Calculated properties

Calculations on Co4CuSe8 [F-43m, no. 216] ((111) biaxial strain, ε = -1%) with GAM yield a calculated band gap of 0.0 eV.

With HSE06, we obtain for Zr3Ti3Ir2 [R32, no. 155] a calculated band gap of 0.0 eV.

When unstrained MgSc2S4 (Fd-3m) is measured, the band gap is 3.0 eV (powder, 300 K, optical). Calculations on magnesium scandium sulfide (MgSc2S4) [R-3m, no. 166] ([11-20]–[1-100] shear strain: +3.6%) with r2SCAN+D3(BJ) yield a calculated band gap of 2.0 eV.

With PBEsol+DMFT, we obtain for LiLu2RuO6 [C2/m] (on the lattice of LiLa2RuO6) a calculated band gap of 0.8 eV.

With HSEsol, we obtain for NbCoSe2 [P-4m2, no. 115] ((001) biaxial strain, ε = +3.6%) a calculated band gap of 0.0 eV.

With HSE06, we obtain for Nb2PdS4 [C2/m, no. 12] a calculated band gap of 0.0 eV.

Calculations on WNbS4 [P-6m2] with LDA yield a calculated band gap of 0.0 eV.

When unstrained Fe3Al (Fm-3m) is measured, the band gap is 0 eV (metallic, no gap). Calculations on D03-ordered triiron aluminide (ε_[110] = +1.5%, uniaxial) with HSE06 yield a calculated band gap of 0.0 eV.

With HSE06, we obtain for NbPt3 [P21/m] (at 10 GPa) a calculated band gap of 0.0 eV.

With HSE06, we obtain for AgBa2Fe2N3 [Cc] a calculated band gap of 1.6 eV.

Experiment gives SnTe (Fm-3m) at ambient pressure a band gap of 0.2 eV. Calculations on SnTe [Pm-3m] (at 4 GPa) with HSEsol yield a calculated band gap of 0.0 eV.

Calculations on C3FN [P21/m, no. 11] (P = 3 GPa) with HLE16 yield a calculated band gap of 4.7 eV.

With DD-r2SCANH, we obtain for Sn2LaTaO6 [R-3, no. 148] a calculated band gap of 4.1 eV.

With HSE06, we obtain for Sn5SiGe6 [P3m1, no. 156] ((0001)-plane biaxial strain: -3%, cell clamped out of plane) a calculated band gap of 0.0 eV.

With optB88-vdW, we obtain for Ta2MoSe4Te2 [P3m1, no. 156] ((0001) biaxial strain, ε = +3%) a calculated band gap of 0.0 eV.

Calculations on BeZn3S3Se [Cm, no. 8] with HSE06 yield a calculated band gap of 3.6 eV.